{"formula": "Sn7Si", "sg": "#156", "case": "biaxial ε_∥ = +0.75%, (10-10) plane", "xc": "r²SCAN+D3(BJ)-ATM", "V/N [Å^3/atom]": 33}
{"formula": "BaNi2Ge2", "sg": "#139", "xc": "DFT (PBEsol)", "V/N [Å^3/atom]": 20}
{"formula": "Ru", "case": "at 5 GPa", "xc": "DFT (PBEsol)", "V/N [Å^3/atom]": 13, "experimental value": "Ru (P63/mmc) at ambient pressure: volume = 13.55 Å³/atom (diffraction)"}
{"formula": "Ni4AgCoSn2", "sg": "R3m", "xc": "DFT (PBEsol)", "V/N [Å^3/atom]": 13}
{"formula": "orthorhombic PdSi", "case": "at 1.5 GPa", "xc": "PET-OMAD-S (machine-learned potential)", "V/N [Å^3/atom]": 14, "experimental value": "PdSi (Pnma) at ambient pressure: volume = 14.65 Å³/atom (diffraction)"}
{"formula": "Mg6S3Te2Se", "sg": "#157", "xc": "DFT (LDA)", "V/N [Å^3/atom]": 26}
{"formula": "α-Si3N4", "xc": "DFT (PBEsol)", "V/N [Å^3/atom]": 11, "experimental value": "volume = 10.49 Å³/atom (diffraction)"}
{"formula": "MoSiC2", "sg": "#156", "case": "+1.5% [0001] uniaxial strain", "xc": "DFT (PBEsol)", "V/N [Å^3/atom]": 12}
{"formula": "As", "sg": "#221", "xc": "RPBE", "V/N [Å^3/atom]": 21, "experimental value": "As (R-3m): volume = 21.53 Å³/atom (diffraction)"}
{"formula": "TiSiC2", "sg": "#156", "xc": "MACE-MPA-0 (machine-learned potential)", "V/N [Å^3/atom]": 12}
{"formula": "AgCuAl4", "sg": "#123", "xc": "DFT (LDA)", "V/N [Å^3/atom]": 17}
{"formula": "MoWO6", "sg": "#38", "case": "biaxial ε_∥ = +1.6%, (001) plane", "xc": "DFT (PBE)", "V/N [Å^3/atom]": 15}
{"formula": "CsCdIBr2", "sg": "P4/mmm", "xc": "DFT (PBE)", "V/N [Å^3/atom]": 38}
{"formula": "Li4SiGeO6", "sg": "#8", "case": "+2.4% [001] uniaxial strain", "xc": "rigid-ion Morse (force field)", "V/N [Å^3/atom]": 11}
{"formula": "MnPS3", "sg": "#12", "case": "biaxial ε_∥ = +0.8%, (001) plane", "xc": "rev-vdW-DF2", "V/N [Å^3/atom]": 20}
{"formula": "Sn5ZnSe6", "sg": "#146", "xc": "DFT (PBE)", "V/N [Å^3/atom]": 33}